{"compound": "Mg5TeSe3S", "space_group": "P1", "method": "r²SCAN+rVV10", "mean atomic volume [A^3/atom]": 26.6}
{"compound": "spinel magnesium manganese(III) oxide", "space_group": "I41/amd", "system": "gap: HSE06, wavelength: 589, thickness: 500", "method": "r²SCAN+U with independent particles and HSE06's gap, where absorption reaches 1 per μm", "remark": "by direct transitions alone, 0.09 eV above the indirect gap", "photon energy at which the absorption coefficient reaches 1 μm⁻¹ [eV]": 3.23}
{"compound": "SnCdSr", "space_group": "P-62m", "method": "r²SCAN", "mean atomic volume [A^3/atom]": 29.2}
{"compound": "Ta9H7", "space_group": "Imm2", "method": "r²SCAN", "bulk elastic modulus [GPa]": 218}
{"compound": "K2CrF4", "space_group": "P21/c", "method": "r²SCAN+U+rVV10", "remark": "the magnetic order is undecided", "maximum magnetic moment on an individual atom [μB]": 3.05, "magnetization [T]": 0.41, "energy gain of the FM state over the most stable alternative spin configuration [meV per magnetic atom]": 0.0}
{"compound": "Cr5KSe8", "space_group": "C2/m", "method": "r²SCAN", "calculated direct gap E_g^dir [eV]": 0.80}
{"compound": "iron thiogermanate (Fe2GeS4)", "space_group": "I-42m", "method": "r²SCANh", "calculated band gap E_g [eV]": 1.81, "observed": "Fe2GeS4 (Pnma): band gap = 1.36 eV (direct)"}
{"compound": "TaZrCsO5", "space_group": "P21/m", "method": "the learned potential PET-MAD, at its own relaxed structure and not DFT's", "relaxed volume (MLIP only) [A^3/atom]": 17.46, "formation energy of the structure optimised solely with a machine-learnt potential [eV atom⁻¹]": -3.155, "E_hull (ML potential only, no DFT relaxation) [meV atom⁻¹]": 36}
{"compound": "half-Heusler SnNiTh", "method": "GGA-PBE", "mean atomic volume [A^3/atom]": 23.8, "observed": "volume = 23.35 Å³/atom (diffraction)"}
{"compound": "YGe", "space_group": "Pnma", "method": "GGA-PBE", "calculated band gap E_g [eV]": 0.00, "observed": "YGe (Cmcm): band gap = 0 eV (metallic, no gap)"}
{"compound": "HfMg", "space_group": "Pm-3m", "method": "r²SCAN", "bulk elastic modulus [GPa]": 81}
{"compound": "HfMnO2F2", "space_group": "I41md", "method": "r²SCAN+U", "maximum magnetic moment on an individual atom [μB]": 4.26, "magnetization [T]": 0.00, "energy gain of the FM state over the most stable alternative spin configuration [meV per magnetic atom]": -2}
{"compound": "AcNiF6", "space_group": "C2/m", "method": "r²SCAN+U", "remark": "the magnetic order is undecided", "net magnetization [μB per atom]": 0.12}
{"compound": "AuMn3N (310)", "space_group": "Pm-3m", "method": "r²SCAN", "E_surf [J/m^2]": 1.73}
{"compound": "Bi3Ba4KO", "space_group": "I4/mcm", "method": "HSE06", "mean atomic volume [A^3/atom]": 38.4, "observed": "volume = 37.22 Å³/atom (293 K, diffraction)"}
{"compound": "Mn4Mg3O8", "space_group": "R-3m", "method": "r²SCAN+rVV10", "ΔE_f [eV atom⁻¹]": -2.41}